Task: estimate the SevenNet-l3i5 (machine-learned potential) result for MnAgTe2 (R3m) (remark: not the ground state).
Answer: lowest optical phonon at the zone centre (negative if imaginary) 51.55 cm⁻¹

Task: estimate the r2SCAN+SOC result for Zn2MgBa (R3m) (-2% axial strain in the [0001] direction).
Answer: density of states within about 0.2 eV of the Fermi level 0.690 states/eV per atom, mean Fermi velocity 4.056 10⁵ m/s and uniaxial stress, positive in tension -0.940 GPa

Task: estimate the r2SCAN meta-GGA result for PbMoTiC (P63mc).
Answer: calculated band gap 0.0 eV

Q: What does HSE06+D3 give for SeOH2 (Pca21) (at 6 GPa)?
A: The longest distance from Se to its first shell of neighbours is 1.482 Å and the change in volume is -25.41 %.

Q: What does optB88-vdW give for Co3Ir3WTa (Amm2)?
A: The density of states within about 0.2 eV of the Fermi level is 0.721 states/eV per atom, the spin polarisation near the Fermi level is 5.23 % and the largest spin moment on one atom is 0.247 μB.

Task: estimate the DFT-LDA result for C8H12 (C2/c) (under 6 GPa pressure).
Answer: mean electron effective mass 1.00 electron masses

Q: What does SG4 give for ordered BiSbSe1.5Te1.5 (Pm)?
A: The calculated band gap is 0.0 eV.

Q: What does AM05 give for Zn4PbTe5 (I-4m2)?
A: The hole mass (harmonic mean over directions) is 0.259 m_e.

Task: estimate the WC result for Cu6Hf2TaAs6 (P-31m).
Answer: density of states within about 0.4 eV of the Fermi level 0.355 states/eV per atom

Q: What does r2SCAN meta-GGA give for Pb2AgPdCa (I-4m2)?
A: The formation energy is -0.3 eV per atom.

Q: What does r2SCAN meta-GGA give for Ni3PtCo2Fe4 (Amm2)?
A: The net magnetic moment is 1.8 μB per atom.

Q: What does DFT-LDA give for PtPbF6 (R-3m)?
A: The calculated band gap is 1.7 eV.

Q: What does WC give for Sn2Y2Ba2O (I4/mmm)?
A: The reflectance at 589 nm is 46.19 %, the refractive index at 589 nm is 2.642, the extinction coefficient at 589 nm is 2.525, the refractive index at 193 nm is 0.868 and the extinction coefficient at 193 nm is 1.622.

Task: estimate the rev-vdW-DF2 result for PtSnNbS6 (P3m1) (under 2 GPa pressure).
Answer: volume 19 Å³ per atom

Q: What does r2SCAN+D4 give for C6Al2Cl10N2S4 (P-1) (under 0.5 GPa pressure) (remark: doubtful)?
A: The mean electron effective mass is 1.96 electron masses.

As measured, C27H22N2O (P-1) at ambient pressure has a volume of 9.21 Å³/atom (110 K, diffraction).
Q: What does rVV10 give for C27H22N2O (P-1) (under 2 GPa pressure)?
A: The volume is 8 Å³ per atom.

Experiment gives CaC2 (α) a formation enthalpy of -62.8 kJ/mol (298 K).
Task: estimate the r2SCAN meta-GGA result for calcium carbide-III (remark: doubtful: it includes the strain energy of another functional's geometry).
Answer: formation energy -0.2 eV per atom

Q: What does DFT (PBEsol) give for TiPtSi2 (Pmmm) (-3% uniaxial strain along [010])?
A: The volume is 14 Å³ per atom.

Task: estimate the r2SCAN meta-GGA result for CuBS2 (P21) (+1.5% axial strain in the [001] direction).
Answer: energy relative to the unstrained cell 1.156 meV/atom and uniaxial stress, positive in tension 1.752 GPa

Q: What does DFT (PBEsol) give for SnGa3Mg4Sr4 (Pm)?
A: The formation energy is -0.4 eV per atom.

Q: What does AM05 give for RbIBr6 (R-3m)?
A: The formation energy is -0.7 eV per atom.

Q: What does DFT (PBEsol) give for Mn5VTa4 (P4/mmm)?
A: The bulk modulus is 258 GPa.

Q: What does DFT (PBEsol) give for Zn2RuZr3 (I4/mmm) (I4/mmm ordered phase, 67% dissimilar pairs)?
A: The volume is 18 Å³ per atom.

Q: What does HSE06 hybrid DFT give for PtRuTaMg (F-43m)?
A: The volume is 15 Å³ per atom.